Relaxed structures from a DFT study of interstitial Ru in YOF (R-3m)

They can include metastable forms and reference structures, such as a clean host or a free molecule. Learned potentials proposed many of the starting structures, and made any amorphous part.

A periodic cell (F22O22RuY22, net moment 2 μB), relaxed in DD-RSH-CAM with forces of up to 0.14 eV/Å left:
67
Lattice="7.5924 -6.5752 0 -7.5924 -2.1917 6.2998 -1.8981 -7.6711 -6.2998" pbc="T T T"
F -0.013 -8.765 -5.625
Y 1.855 -9.892 -4.655
Y -1.899 -9.856 -4.561
Y 3.802 -13.136 -4.546
O -0.011 -10.965 -4.018
O 3.8 -10.955 -4.036
O -1.881 -7.662 -3.992
O 1.893 -7.671 -4.033
Ru 3.797 -8.766 -3.152
O 0.01 -13.151 -2.314
O -5.688 -9.87 -2.273
O -1.897 -9.868 -2.312
O 1.894 -9.864 -2.268
O 5.703 -9.861 -2.272
O -3.794 -6.577 -2.305
O -0.01 -6.564 -2.288
Y -3.787 -10.962 -1.77
Y 0.016 -10.955 -1.763
Y -1.898 -7.673 -1.754
Y -0.014 -4.374 -1.751
Y 3.798 -11.011 -1.653
Y -5.697 -7.671 -1.748
Y 1.844 -7.64 -1.658
Y 5.741 -7.641 -1.649
F -1.839 -12.078 -0.716
F 1.894 -12.074 -0.694
F -7.583 -8.758 -0.693
F -0.025 -8.766 -0.683
F -3.78 -8.705 -0.714
F -1.902 -5.488 -0.682
F 1.886 -5.465 -0.682
F 0.015 -2.193 -0.678
F 3.814 -8.769 -0.443
F -3.811 -10.964 0.44
F -1.885 -14.259 0.678
F 0.028 -10.96 0.68
F -5.687 -7.66 0.677
F -1.892 -7.649 0.689
F 1.843 -7.647 0.711
F 5.757 -7.619 0.712
F -3.81 -4.449 0.713
F -0.007 -4.393 0.69
F 3.789 -4.409 0.689
Y -1.843 -12.085 1.654
Y -7.576 -8.776 1.747
Y -3.795 -8.713 1.651
Y -1.893 -5.48 1.744
Y 1.892 -5.486 1.745
Y -0.014 -8.77 1.759
Y 3.789 -8.762 1.767
Y -5.692 -5.477 1.751
O -1.892 -9.859 2.264
O 1.899 -9.857 2.308
O -7.58 -6.587 2.284
O -3.795 -6.575 2.303
O -0.007 -6.574 2.31
O 3.797 -6.584 2.302
O -1.902 -3.28 2.27
O -3.798 -8.771 4.036
O 0.014 -8.761 4.014
O -5.71 -5.487 3.988
O -1.897 -5.47 3.995
Y -3.8 -6.59 4.543
Y 0.008 -6.568 4.551
Y -5.69 -3.294 4.557
F -1.889 -7.645 5.608
F -3.859 -4.436 5.584
